Simulation summary

r2SCAN predicts that CdMg2ZnS4 in P3m1, No. 156 (P3m1 ordering, 20% unlike pairs) has an average volume per atom of 22.5 Å^3/atom. PBEsol predicts that Y3Cu3AlIn2 in Ama2, No. 40 has an average volume per atom of 19.7 Å^3/atom. HSE06 gives CsSrCaO6Cl in R3, No. 146 an average volume per atom of 15.3 Å^3/atom. PBEsol predicts that AlBNSb in P3m1, No. 156 has an average volume per atom of 14.7 Å^3/atom. MS2 predicts that TiPt4Al3 in P4/mmm, No. 123 has an average volume per atom of 14.6 Å^3/atom. PBEsol predicts that delafossite AgScO2 in R-3m, No. 166 has an average volume per atom of 13.6 Å^3/atom. MACE-MPA-0 (machine-learned potential) gives TiWMo2Si2Ge6 in Imm2, No. 44 an average volume per atom of 15.0 Å^3/atom. MACE-MPA-0 (machine-learned potential) gives IrCo5Pt2 in Amm2, No. 38 an average volume per atom of 12.7 Å^3/atom. rev-vdW-DF2 predicts that WMo3S7Te in Pm, No. 6 has an average volume per atom of 18.9 Å^3/atom. SCAN gives SrRuFeP2 in I-4m2, No. 119 an average volume per atom of 17.3 Å^3/atom. PBEsol predicts that Zr3Ru2Pt in P4/mmm has an average volume per atom of 17.3 Å^3/atom. MACE-MPA-0 (machine-learned potential) predicts that BaCaZnBi2 in Cmc2_1, No. 36 has an average volume per atom of 33.8 Å^3/atom. PBEsol gives Tl2TeCl4Br2 in I4/mmm an average volume per atom of 29.1 Å^3/atom. MACE-MPA-0 (machine-learned potential) gives ordered MgSe0.125Te0.875 in R3m, No. 160 an average volume per atom of 33.3 Å^3/atom. Experiment gives NdVO3 (Pm-3m) a volume of 11.77 Å³/atom (diffraction). PBEsol predicts that NdVO3 in Pm-3m, No. 221 has an average volume per atom of 11.0 Å^3/atom. Experiment gives C5H8F4N2O (C2/c) at ambient pressure a volume of 9.04 Å³/atom (93 K, diffraction). r2SCAN+D3(BJ) predicts that C5H8F4N2O in C2/c, No. 15 (under an applied pressure of 2 GPa) has an average volume per atom of 7.8 Å^3/atom.